Simulation summary

Q: What does r2SCAN+D4 give for orthorhombic CoTe2 (Pnnm)?
A: The enthalpy of formation is -0.19 eV/atom.
As measured, it has a formation enthalpy of -19.5 kcal/mol (measured at 603-723 K, corrected to 298 K with estimated heat capacity change, emf cell).

Q: What does r²SCAN give for the (111) surface plane of H3 W4 (I4̄3d) (remark: perhaps lowered by a distortion)?
A: The surface formation energy is 0.51 J/m2.

Task: estimate the r²SCAN result for Al5 Ca4 O10 Y1 (P2₁/c) (spin-restricted).
Answer: density 3.57 g/cc, cohesive energy E_c 5.92 eV/atom and total density of states (TDOS) at E_F 0.049 per eV per atom

Task: estimate the r²SCAN result for TcTe2O6 (P4bm).
Answer: enthalpy of formation -1.21 eV/atom

Q: What does r²SCAN give for Ag3 Ge1 In1 O5 (Cmcm)?
A: The density is 7.22 g/cc, the formation energy with respect to competing phases is 41 meV per atom, the cohesive energy E_c is 3.96 eV/atom and the total density of states (TDOS) at E_F is 0.05 per eV per atom.

Task: estimate the r²SCAN result for K1 Mo1 O2 (P1̄).
Answer: shear modulus of elasticity 59 GPa and tensile modulus 151 GPa

Q: What does r²SCAN give for Hf1 N3 W1 (C2/m) (spin-restricted)?
A: The density is 10.67 g/cc and the cohesive energy E_c is 6.77 eV/atom.

Task: estimate the r²SCAN result for O1 Sr1 (P4/nmm).
Answer: mean atomic volume 16.7 Å³ per atom
When O1 Sr1 (Fm-3m) is measured, the volume is 17.19 Å³/atom (298 K, diffraction).